Calculated properties

Crystal & Symmetry & System & Theory & Result & experiment \\
\hline
Zr3CN2 & P-3m1 & Cl substituting for N, 1 in 8 & DFT (PBEsol) & cell length a 3.293 Å; unit-cell parameter c 8.031 Å; average nearest-neighbor distance at the 6-coordinate dopant site 2.512 Å; change in cell volume per atom 3.701 % & - \\
Sb2SeTe2 & R3m & - & PBEsol+D3(BJ) & volume 28.1 A^3/atom & Sb2SeTe2 (R-3m): volume 30.32 Å³/atom (302 K, diffraction) \\